{"formula": "WTaSSe₃", "sg": "P3m1", "case": "(0001) in-plane biaxial strain of -0.75%", "xc": "PBE+D3(BJ)", "lattice parameter a [angstrom]": 3.299, "cell parameter along the c axis [angstrom]": 12.54, "theoretical density [g/cm3]": 8.902, "average nearest-neighbour interatomic distance [angstrom]": 2.517, "smallest first-neighbour distance of selenium [angstrom]": 2.539, "maximum first-shell Se–neighbour separation r_max [angstrom]": 2.583}
{"formula": "Al₃AuCo", "sg": "P3m1", "case": "+2% [0001] uniaxial strain", "xc": "MACE-MPA-0 (machine-learned potential)", "mean atomic volume [Å^3/atom]": 15.5}
{"formula": "MnTe", "sg": "R3̄m", "xc": "vdW-DF-cx", "E_f [eV per atom]": 0.10, "experiment": "MnTe (P63/mmc): formation enthalpy = -111.3 kJ/mol (powder, 298 K, calorimetry)"}
{"formula": "Pb₃Si", "sg": "P3m1", "xc": "PBEsol", "E_f [eV per atom]": 0.45}